DFT results

| compound | symmetry | case | experimental value | method | remark | result |
|---|---|---|---|---|---|---|
| CaTiP2O8 | C2/m | Si substituting for P, 1 in 6 | - | PBEsol | - | net μ_spin per cell 1 μB; maximum local spin moment 0.348 μB |
| lanthanum scandate | P-6m2 | point defect Sc_La⁰, 45-atom supercell, referenced to the pure elements | - | rSCAN | doubtful: it includes the strain energy of another functional's geometry | defect formation energy -0.18 eV |
| ZnMgO₂ | Pmma | (100) surface plane, 6.4 Å slab | - | r2SCAN+D4 | - | electron affinity χ 2.43 eV |
| AlGa₂Ni₄Y | R-3m | (10-10) surface plane, 4.6 Å slab | - | HISS | - | workfunction 4.08 eV |
| Ta6Al7 | R-3m | - | - | HSE06 | - | density of electronic states g(E) within roughly 0.4 eV on either side of the Fermi level 0.501 states/eV per atom |
| GaAl₃Y₄O₁₂ | P-1 | - | - | MACE-MPA-0+D3(BJ) (machine-learned potential) | - | bulk modulus 193 GPa |
| CaSnO3 | Pnma | Pb substituting for Sn, 1 in 8 | undoped CaSnO3 (Pnma): band gap 4.4 eV (powder, diffuse reflectance) | DD-r2SCANH | - | calculated largest Eg near the Fermi energy 4.797 eV; calculated occupied-unoccupied gap 4.797 eV |
| NaSr3PbB3N6 | R-3m | - | - | PET-OMAD-S (machine-learned potential) | doubtful: the cell and its end members may not have kept one structure | mixing energy relative to NaSr₄B₃N₆ and NaPb₄B₃N₆ in the Im-3m structure -11.98 meV atom⁻¹ |
| Zn₃AgAu₁₂ | P4/mmm | point defect Auᵢ⁰, 32-atom supercell, referenced to the pure elements | - | BEEF-vdW | doubtful: it includes the strain energy of another functional's geometry | defect formation energy 3.81 eV |
| Au₈Sc₃Hf₃ | Amm2 | - | - | vdW-DF-cx | - | density of electronic states g(E) within roughly 0.4 eV on either side of the Fermi level 0.717 states/eV per atom |
| Pt9ZnSn2 | P4/mmm | Sb substituting for Sn, 1 in 8 | - | r2SCAN | - | density of electronic states g(E) within roughly 0.4 eV on either side of the Fermi level 0.497 states/eV per atom |
| cristobalite-type germanium dioxide | P4₁2₁2 | point defect Ti_Ge, site fraction 1/8 | - | r2SCAN | - | a-axis lattice constant 5.073 angstrom; c-axis lattice parameter 7.150 angstrom; mean dopant–neighbour distance over the 4 closest atoms 1.812 angstrom; per-atom volume change ΔV/V0 3.530 % |
| BiMnSe₂Br | - | (001)-cut slab, ≈13 Å thick, Bi → As substitution at the outermost Bi sites | - | LDA | - | density of electronic states g(E) within roughly 0.2 eV on either side of the Fermi level 0.264 states/eV per atom; spin polarisation in the vicinity of the Fermi level 69.61 %; maximum local spin moment 4.108 μB |
| Zn₃CdO₄ | I-42m | (100) surface plane, 7.0 Å slab | Zn3CdO4 (alloy, P63mc): band gap 2.46 eV (film, near-band-edge luminescence) | PBEsol | - | calculated VBM–CBM gap 0.46 eV |
| Be₈Se₅O₃ | Cm | - | - | DD-RSH-CAM | - | median energy of optical excitations 8.560 eV |
| BaH₄O₂I₂ | C2/c | point defect S_I, site fraction 1/8 | - | BEEF-vdW | - | calculated largest Eg near the Fermi energy 2.913 eV; calculated occupied-unoccupied gap 0.732 eV |
| Ga2SeS | Cm | neutral Ga-on-Se antisite (site 2 of 3), 36-atom cell, from the pure elements | - | r2SCAN+D3(BJ) | - | defect formation energy 3.34 eV |
| NbTi₂ScC₄ | Imma | - | - | HSE12s+SOC | - | density of electronic states g(E) within roughly 0.4 eV on either side of the Fermi level 0.120 states/eV per atom |
| Pb₈S₅Se₃ | Cm | point defect Sb_Se (site 3 of 3), 16.7% Sb-doped | - | HSE06 | - | calculated largest Eg near the Fermi energy 0.509 eV; calculated occupied-unoccupied gap 0.000 eV |
| Rh₃Ti₂ | - | (001)-cut slab, ca. 8 Å thick | - | PBEsol | - | density of electronic states g(E) within roughly 0.2 eV on either side of the Fermi level 0.999 states/eV per atom |
| RbFr₂Sb | P6₃/mmc | (0001) surface plane, 18.0 Å slab | - | HSE06 | - | calculated Eg^dir 0.615 eV |
| NiPd₃Se₆ | R3 | point defect V_Pd⁰ (site 3 of 3), 30-atom supercell | - | HSE06 | - | density of electronic states g(E) within roughly 0.4 eV on either side of the Fermi level 0.412 states/eV per atom |
| Cu₄ScLa | P6/mmm | (10-10) surface plane, 7.3 Å slab | - | HSE06 | - | calculated VBM–CBM gap 0.00 eV |
| CoLa₆Te₂ | P31m | point defect Sr_La (13-fold site), site fraction 1/18 | - | HISS | - | density of electronic states g(E) within roughly 0.4 eV on either side of the Fermi level 0.804 states/eV per atom |